{"compound": "PbGe", "space_group": "#216", "method": "DFT (LDA)", "bulk elastic modulus [GPa]": 47}
{"compound": "Mo2AlAuO8", "space_group": "#3", "method": "DFT-PBE", "formation enthalpy [eV per atom]": -1.76}
{"compound": "ScCsTl2F6", "space_group": "#87", "system": "at 4 GPa", "method": "DFT-r2SCAN", "lattice parameter along the a axis [angstrom]": 6.225, "unit-cell parameter c [angstrom]": 9.530, "mass per unit volume [g cm⁻³]": 6.301, "average nearest-neighbour interatomic distance [angstrom]": 2.224, "shortest F–neighbor distance in the first coordination shell [angstrom]": 1.997, "distance from F to its farthest first-shell neighbor [angstrom]": 2.018}
{"compound": "tantalum(V) oxide (Ta2O5)", "space_group": "#59", "expt.": "Ta2O5 (phase not stated): band gap 4.0 eV (approximate)", "method": "r2SCANh", "calculated band gap [eV]": 3.53}
{"compound": "FeCo3", "space_group": "#221", "method": "DFT-PBE", "density of states within about 0.2 eV of the Fermi energy [states/eV per atom]": 1.054, "spin polarisation of the electronic states near the Fermi level [%]": -54.43, "largest local magnetic moment (spin contribution) [μ_B]": 2.541}
{"compound": "GeSi3", "space_group": "R3m", "method": "DFT-PBEsol", "volume per atom [Å³/atom]": 20.6}
{"compound": "aluminium oxide (Al2O3)", "space_group": "#160", "system": "+0.75% biaxial strain in the (0001) plane", "expt.": "unstrained Al2O3 (R-3c): band gap 9.0 eV", "method": "revTPSS", "calculated direct band gap [eV]": 3.975}
{"compound": "Pt2CoNi", "space_group": "I-4m2", "method": "SCAN", "density of states within about 0.2 eV of the Fermi energy [states/eV per atom]": 0.850, "average electron speed at the Fermi level [10⁵ m/s]": 3.053, "spin polarisation of the electronic states near the Fermi level [%]": -52.47, "largest local magnetic moment (spin contribution) [μ_B]": 2.077}
{"compound": "CoPb2F6", "space_group": "#64", "method": "DFT-r2SCAN", "calculated band gap on the k-point mesh, which may exceed the true gap (0 if below 0.1 eV) [eV]": 1.76}
{"compound": "rhombohedral KNbO3", "space_group": "R3m", "expt.": "KNbO3 (Amm2): static permittivity 700 (293 K, approximate value)", "method": "DFT-PBE", "total (electronic + ionic) dielectric constant": 27.6}
{"compound": "ordered Hf0.2Ti0.8N", "space_group": "#87", "method": "DFT-r2SCAN", "volume per atom [Å³/atom]": 10.0}
{"compound": "ordered Ga0.5Al0.5N", "space_group": "#156", "system": "+3.6% biaxial strain in the (0001) plane", "method": "DFT-PBE", "elastic strain energy [meV/atom]": 36.52, "⟨σ_∥⟩ (tension positive) [GPa]": 13.82}
{"compound": "cobalt ferrite (CoFe2O4)", "space_group": "#227", "system": "-2% biaxial strain in the (001) plane", "method": "DFT-PBEsol", "volume per atom [Å³/atom]": 9.2}
{"compound": "zinc-blende mercuric selenide", "space_group": "#216", "system": "+3% biaxial strain in the (001) plane", "expt.": "unstrained HgSe (F-43m): volume 27.98 Å³/atom (diffraction)", "method": "DFT-PBEsol", "volume per atom [Å³/atom]": 29.4}
{"compound": "ordered W0.25Mo0.75O3", "system": "isolated sheet, +2% biaxial strain in its plane", "method": "HSE06@PBE", "calculated direct band gap [eV]": 4.440}
{"compound": "BiSb3Te6", "space_group": "R3m", "system": "-0.5% biaxial strain in the (0001) plane", "method": "PBE+D3(BJ)", "elastic strain energy [meV/atom]": 0.377, "⟨σ_∥⟩ (tension positive) [GPa]": -0.368}